DFT results

nickel(II) telluride (No. 63) was studied in HSE06, where its cell volume per atom equals 19 A^3/atom. Measurements on NiTe (P63/mmc) find a volume of 18.15 Å³/atom (diffraction).

Within PBEsol, Au2Ni3 (I4/mmm) (at 3 GPa) (remark: without LO-TO splitting) is found to have a highest optical phonon frequency at Γ of 241 cm⁻¹.

Within PBEsol, silver aluminate (No. 122) is found to have a compression modulus of 127 GPa.

Within PBEsol, Nb₂PtSi₂ (No. 71) is found to have a near-Fermi-level density of states (DOS, window half-width ≈ 0.2 eV) of 0.354 states/eV per atom, a Voigt–Reuss–Hill shear modulus of 115.7 GPa, an E_VRH of 295.5 GPa, a ħω_p (directional average) of 3.546 eV, an orientationally averaged ρλ figure of merit of 18.73 10⁻¹⁶ Ω m² and a Poisson's ratio from the Hill-averaged bulk and shear moduli of 0.277.

Ba₂MgSe₂Cl₂ (No. 139) was studied in DD-RSH-CAM, where its calculated energy gap equals 3.9 eV.

Within MEAM (force field), MoPt2-type VPt2 (Immm) (+1% biaxial strain in the (001) plane) is found to have an E_strain of 3.608 meV per atom and an average in-plane stress (σxx + σyy)/2 (tensile > 0) of 4.039 GPa.

Sc3Pd2Cu (P4/mmm) was studied in MACE-MPA-0 (machine-learned potential), where its compression modulus equals 92 GPa.

Within MACE-MPA-0 (machine-learned potential), MoMn₂Al (No. 225) (ε_biax = -4.5% in the (001) plane) is found to have a frequency of the lowest Γ-point optical mode (negative values denote imaginary frequencies) of 186.8 cm⁻¹.

Within PET-OMat-S (machine-learned potential), WC-type TaC (P-6m2) (+3.38% shear strain between [11-20] and [1-100]) is found to have an E_strain of 5.939 meV per atom and a stress in shear of 4.961 GPa.

Ba₂ZnO₃ (No. 62) was studied in r2SCAN+D3(BJ)-ATM, where its calculated Eg (direct) equals 3.219 eV.

Within PBEsol, Ba₂STe (No. 123) is found to have a calculated Eg (direct) of 1.554 eV.

Within DD-r2SCANH, Ba₃AsBr₃ (No. 221) is found to have a calculated energy gap of 2.3 eV.

SrZn₂F₆ (No. 162) (ε_[1-100] = +2%, uniaxial) was studied in PET-MAD-S 1.6 (machine-learned potential), where its E_strain equals 1.045 meV per atom and its uniaxial tensile stress (negative in compression) equals 1.173 GPa.

Within WC, CaAlAg₄ (No. 216) is found to have a calculated energy gap of 0.0 eV.

Au3BiTe4 (C2/m) (on the lattice of Ag3BiTe4) was studied in r2SCAN, where its near-Fermi-level density of states (DOS, window half-width ≈ 0.2 eV) equals 0.319 states/eV per atom.

Ca₂MgO₃ (No. 164) was studied in PBEsol+D3(BJ), where its directionally averaged hole effective mass (harmonic mean) equals 0.879 m0, its Voigt–Reuss–Hill shear modulus equals 91.33 GPa, its E_VRH equals 222.6 GPa, its elastic modulus C11 equals 242.7 GPa and its elastic modulus C12 equals 76.88 GPa.

Within r2SCAN+rVV10, LaNiRuSi₂ (No. 119) is found to have a near-Fermi-level density of states (DOS, window half-width ≈ 0.2 eV) of 0.484 states/eV per atom.

Within HSE06, CaCdSn (P63mc) is found to have a near-Fermi-level density of states (DOS, window half-width ≈ 0.2 eV) of 0.072 states/eV per atom.

InGaAl₂N₄ (No. 166) (ε_biax = +2% in the (0001) plane) was studied in r2SCAN, where its unit-cell edge length a equals 3.059 angstrom, its unit cell dimension c equals 29.48 angstrom, its D_calc equals 6.143 g/cc, its mean nearest-neighbor separation equals 2.120 angstrom, its minimum distance from N to its nearest neighbors equals 2.081 angstrom and its distance from N to its farthest first-shell neighbor equals 2.284 angstrom.

TaW₃ (No. 71) (ε_biax = +1% in the (001) plane) was studied in HISS, where its calculated energy gap equals 0.0 eV.

Within mBEEF, MgCdTe₂ (No. 26) is found to have a formation enthalpy of -0.8 eV per atom.

Within PET-MAD-S 1.6 (machine-learned potential), AgAuZnGeTe4 (I-4) is found to have a compression modulus of 47 GPa.

ScGe2TaO6 (Amm2) was studied in r2SCAN, where its D_calc equals 5.770 g/cc, its mean nearest-neighbor separation equals 1.917 angstrom, its unit-cell edge length a equals 7.919 angstrom, its unit-cell parameter b equals 5.844 angstrom, its unit cell dimension c equals 5.810 angstrom and its mean Ge-site bond distance (CN = 3) equals 2.013 angstrom.

Within LDA, Rb₃ClBr₂ (No. 164) is found to have a ΘD (elastic) of 162.4 K.